Formula  Symmetry  lab value  Functional  Remark  Bulk-to-shear modulus ratio  P-wave velocity VP [km s⁻¹]  Transverse wave speed cT [km s⁻¹]  Debye sound velocity vD [km s⁻¹]  Debye temperature θD [K]  Minimal lattice thermal conductivity (k_min) [W/(m K)]
CaO₆Si₂Zn  C2/c, No. 15  -  DFT (r2SCAN)  -  1.76  6.82  3.88  4.31  553  1.5
Ca4AgAu3  I4/mmm  -  DFT (r2SCAN)  metallic, and in good metals electrons carry most of the heat  2.53  3.24  1.65  1.85  191  0.44
Ca3Fe2Si3O12  Ia-3d  longitudinal speed of sound = 8.51 km/s (andradite (garnet)), transverse speed of sound = 4.85 km/s (andradite (garnet)), mean speed of sound = 5.386 km/s (measured elastic constants), Debye temperature = 721 K (from elastic constants, measured elastic constants)  r²SCAN+U  -  1.77  8.42  4.78  5.32  712  2.0
barium gold phosphide (Ba₈AuP₅)  I-4, No. 82  -  r²SCAN+rVV10  -  1.73  3.44  1.97  2.18  203  0.40
Mn(AsF₆)₂ (manganese(II) hexafluoroarsenate)  P-1, No. 2  -  r²SCAN+U+rVV10  -  1.68  3.39  1.95  2.17  280  0.76
cesium nickel fluoride (Cs₃NiF₇)  P4/mbm, No. 127  -  r²SCAN+U  -  2.42  3.01  1.56  1.74  193  0.47
CuC₁₀N₂H₆I₄Br₂  P-1, No. 2  -  r²SCAN+rVV10  -  2.22  2.43  1.29  1.44  165  0.41
Au₂GeS₂Se₂Sr  C2, No. 5  -  r²SCAN+rVV10  -  4.58  2.58  1.06  1.20  122  0.30